DFT results

Formula & Space group & Case & Method & Remark & Result & lab value \\
\hline
Cu5Si & P-62m & -3% uniaxial strain along [11-20] & DFT (r2SCAN) & - & calculated band gap 0.00 eV & - \\
Zr2RuHg & P4/mmm & - & MN12-SX & - & density of states within about 0.2 eV of the Fermi level 0.439 states/eV per atom; mean Fermi velocity 4.307 10⁵ m/s & - \\
zirconium nitride (Zr2N) & Pnnm & - & vdW-DF & - & volume 16.7 Å³/atom & - \\
zinc bismuth titanium oxide (ZnBi2TiO6) & R3 & - & DFT (PBEsol) & doubtful & hole mass (harmonic mean over directions) 1.444 m_e & - \\
In2GaAlSb3As & P1 & - & DFT (PBEsol) & - & energy of formation -0.13 eV/atom & - \\
In & I4/mmm & - & GAM & doubtful: the k-mesh, or the interpolation on it, may be too coarse & density of states within about 0.2 eV of the Fermi level 0.492 states/eV per atom & - \\
IrRhSn4 intermetallic & P4/mmm & - & PET-OMat-S (machine-learned potential) & - & lowest optical phonon at the zone centre (negative if imaginary) 79.05 cm⁻¹ & - \\
lead cadmium tin selenide (Pb2CdSnSe4) & R3m & uniaxial ε_[0001] = +1.6%, ε⊥ = 0 & DFT (r2SCAN) & - & lowest optical phonon at the zone centre (negative if imaginary) 31.41 cm⁻¹ & - \\
MgCoNi2C & P4/mmm & - & AM05 & - & volume 10.6 Å³/atom & - \\
YInS3 & Cmc21 & on the lattice of ScInS3 & PET-OMat-S+D3(BJ) (machine-learned potential) & without LO-TO splitting & top optical phonon 380 cm-1 & - \\
MnAl2S2Se2 & P1 & - & DFT (r2SCAN) & - & volume 23.5 Å³/atom & - \\
post-perovskite CaRuO3 & - & - & DFT (r2SCAN) & - & shear modulus (Hill average) 91.69 GPa; Young's modulus (Hill average) 235.4 GPa; Poisson's ratio (Hill average) 0.284; longitudinal speed of sound in a polycrystal 7.337 km/s; transverse speed of sound in a polycrystal 4.030 km/s; elastic Debye temperature 599.1 K & Debye temperature = 607 K (polycrystal, calorimetric, low-temperature heat capacity) \\
Ga4NP3 & P3m1 & - & DFT (r2SCAN) & - & density 4.458 g/cm³; mean distance to the nearest neighbour 2.203 Å; lattice constant a 3.696 Å; lattice constant c 12.14 Å; mean distance from the Ga site to its first shell of neighbours 2.262 Å & - \\
CsKH2I4 & I422 & external pressure of 1.5 GPa & DFT (r2SCAN) & - & volume 34.9 Å³/atom & - \\
magnesium zinc oxide (Mg2ZnO3) & P3m1 & external pressure of 6 GPa & N12-SX & - & calculated band gap 4.02 eV & - \\
Nb3Cu intermetallic & Cmmm & - & DFT (PBEsol) & - & phonon-limited resistivity at 300 K 19.4 μΩ cm & - \\
NiPt3Co4 intermetallic & C222 & - & DFT (r2SCAN) & - & volume 12.7 Å³/atom & - \\
LuScTi4Co6 & I4/mmm & - & PBEsol+DMFT & - & largest lasting moment of a d shell in the paramagnet 0.415 μB; largest instantaneous moment of a d shell 1.617 μB; mass enhancement of the quasiparticles 1.621 & - \\
Sn3ZrS7Te & P3m1 & - & BEEF-vdW & doubtful: it relaxed to a cell whose proportions differ from the given one's by over 8% & energy of formation -0.64 eV/atom & - \\
RhPdCuAl intermetallic & F-43m & - & hybrid DFT (HSE06) & - & elastic constant C44 102.6 GPa; Poisson's ratio (Hill average) 0.307; longitudinal speed of sound in a polycrystal 5.641 km/s; transverse speed of sound in a polycrystal 2.978 km/s; elastic Debye temperature 419.1 K & - \\
lanthanum yttrium thallium sulfide (LaYTl2S4) & P2/m & - & DSH & - & calculated smallest direct gap 2.887 eV & - \\
Cs2Na2OIBr & I4mm & - & hybrid DFT (HSE06) & - & mean electron mass 0.35 m_e & - \\
cadmium mercury bismuth arsenide (Cd3HgBi4As4) & P3m1 & - & DFT (PBEsol) & - & transverse speed of sound in a polycrystal 1.425 km/s; elastic Debye temperature 161.0 K & - \\
Ti5Ir4Al intermetallic & P4/mmm & - & DFT (PBEsol) & - & volume 14.9 Å³/atom & - \\